Simulation summary

Experimentally, unstrained InP (F-43m) has a volume of 25.03 Å³/atom (diffraction). Calculations on WZ InP (-3% (10-10) biaxial strain) with PET-OMAD-S (machine-learned potential) yield a cell volume per atom of 24.5 Å³/atom. With r2SCAN+rVV10, we obtain for Co1 Ni7 (Cmmm, #65) a cell volume per atom of 10.5 Å³/atom. With r²SCAN, we obtain for Ag1 Te2 Y1 (P-3m1, #164) a cell volume per atom of 28.9 Å³/atom. With PET-MAD-S 1.6 (machine-learned potential), we obtain for Ba1 Ga2 In2 (I4/mmm, #139) (+1.2% (110) biaxial strain) a cell volume per atom of 26.3 Å³/atom. With r²SCAN, we obtain for Ca2SSe (R-3m) (-0.75% uniaxial strain along [0001]) a cell volume per atom of 24.6 Å³/atom. Calculations on Mg2Ge2PBi3 (C2) with GGA-PBEsol yield a cell volume per atom of 30.3 Å³/atom. In experiments on unstrained S1 Zr1 (P4/nmm), the volume is 19.88 Å³/atom (diffraction). Calculations on S1 Zr1 (P4/nmm, #129) (+1.6% (110) biaxial strain) with optB88-vdW yield a cell volume per atom of 18.5 Å³/atom. Calculations on S2 Se4 Zr3 (P-3m1, #164) (-2% (0001) biaxial strain) with rVV10+SOC yield a cell volume per atom of 24.3 Å³/atom. With GGA-PBEsol, we obtain for Ge1 Si5 (P2<sub>1</sub>, #4) a cell volume per atom of 18.2 Å³/atom. With PBEsol+SOC, we obtain for MgAg2Sn (P4/mmm) a cell volume per atom of 18.9 Å³/atom. With r²SCAN, we obtain for Al2 As1 Ga1 P2 (I-4m2, #119) (under uniaxial strain of +1.5% in the [110] direction) a cell volume per atom of 21.3 Å³/atom. With rMS-RPBEl, we obtain for As1 In4 Sb3 (Pmm2, #25) a cell volume per atom of 34.2 Å³/atom. With GGA-PBEsol, we obtain for Ba4B2O6BrCl (P3m1) a cell volume per atom of 19.9 Å³/atom. Calculations on Hf3 N2 Zr1 (Amm2, #38) with GGA-PBEsol yield a cell volume per atom of 15.2 Å³/atom. With r2SCAN+rVV10, we obtain for Cu1 Ru1 Zr4 (Cmmm, #65) a cell volume per atom of 19.0 Å³/atom. Calculations on Sn5C2Ge3 (Cm) with r²SCAN yield a cell volume per atom of 23.0 Å³/atom. Calculations on Hf1 O1 Sn1 (P3m1, #156) with SCAN+rVV10 yield a cell volume per atom of 20.1 Å³/atom. Calculations on As2 Ga7 P2 Sb3 (I-4m2, #119) with PET-MAD-S 1.6 (machine-learned potential) yield a cell volume per atom of 24.5 Å³/atom. Calculations on Hf1 In3 Ir3 Mg3 Zr2 (Imm2, #44) with HSE yield a cell volume per atom of 17.7 Å³/atom. With HSE, we obtain for Al1 Ge1 Pt2 (Pmc2<sub>1</sub>, #26) a cell volume per atom of 15.8 Å³/atom. With HSE, we obtain for Ag1 Cu1 V10 (C2/m, #12) a cell volume per atom of 13.3 Å³/atom. In experiments on unstrained Cu3SbS4 (I-42m), the volume is 19.49 Å³/atom (diffraction). Calculations on famatinite Cu3SbS4 (I-42m) (+0.8% biaxial strain in the (100) plane) with r²SCAN yield a cell volume per atom of 19.5 Å³/atom. Calculations on Ti3Ru (Fm-3m) with r²SCAN (remark: doubtful: the cells may be in different spin or electronic states, so their differences needn't come from the stated change) yield a cell volume per atom of 15.4 Å³/atom. Calculations on Al1 Ir1 Ti1 Zn1 (F-43m, #216) (under uniaxial strain of -2% in the [111] direction) with r²SCAN yield a cell volume per atom of 14.2 Å³/atom.